DFT results

crystal & space group & method & cell volume per atom [Å³ per atom] & experiment \\
\hline
Sr2MnO4 & I4/mmm & r²SCAN+U & 12.8 & volume 12.80 Å³/atom (diffraction) \\
cubic Ra$_2$AlNbO$_6$ & Fm-3m, No. 225 & r²SCAN & 13.3 & - \\
Lu2Zr3Pt3 & Ama2 & r²SCAN & 20.6 & - \\
tetragonal SrRe$_2$P$_2$ & I4/mmm, No. 139 & r²SCAN & 19.1 & - \\
tetragonal SrCaHfO$_4$ & P4$_1$22, No. 91 & r²SCAN & 15.6 & - \\
orthorhombic K$_2$BeZnP$_2$ & Pmmn, No. 59 & r²SCAN+rVV10 & 22.1 & - \\
OsZn2H6 & Fm-3m & r²SCAN & 7.7 & - \\
Pd8B & Pmmm & r²SCAN & 14.2 & - \\
hexagonal TlAs$_4$O$_6$Br & P6/mmm, No. 191 & vdW-DF3-opt2 & 18.4 & - \\
rhombohedral Li$_3$Ba$_4$AlP$_2$ & R3m, No. 160 & BEEF-vdW & 32.4 & - \\
Cs2SiF6 & Fm-3m & r²SCAN & 19.5 & volume 19.52 Å³/atom (diffraction) \\
monoclinic Ba$_3$BiAlO$_3$ & P2$_1$/m, No. 11 & r²SCAN & 26.0 & - \\
TbPdSb2 & P4/nmm & r²SCAN & 23.5 & - \\
ZrIrCuSn & F-43m & r²SCANh & 16.8 & - \\
BeO & P42/mnm & r²SCAN+rVV10 & 7.1 & volume 6.97 Å³/atom (diffraction) \\
trigonal PtZrS$_4$ & P-3m1, No. 164 & r²SCAN+rVV10 & 20.7 & - \\
tetragonal MgAu$_2$S$_2$ & P4$_1$2$_1$2, No. 92 & r²SCAN & 23.1 & - \\
UFe2Si2 & I4/mmm & r²SCAN & 15.6 & - \\
PtTi2Te4 & C2/m & r²SCAN+rVV10 & 23.8 & - \\
monoclinic Ca$_5$Pt$_2$ & C2/c, No. 15 & r²SCAN & 29.0 & - \\
scheelite-type PbWO4 & I41/a & HSE06+D3 & 14.7 & volume 14.99 Å³/atom (290 K, diffraction) \\
Cs2Sn2O3 & Pmmn & r²SCAN+rVV10 & 25.4 & Cs2Sn2O3 (Pnma): volume 26.63 Å³/atom (diffraction) \\
UIn3 & I4/mmm & r²SCAN & 25.8 & UIn3 (Pm-3m): volume 24.35 Å³/atom (diffraction) \\
TlCuS & P4/nmm & HSE06+D3 & 19.7 & - \\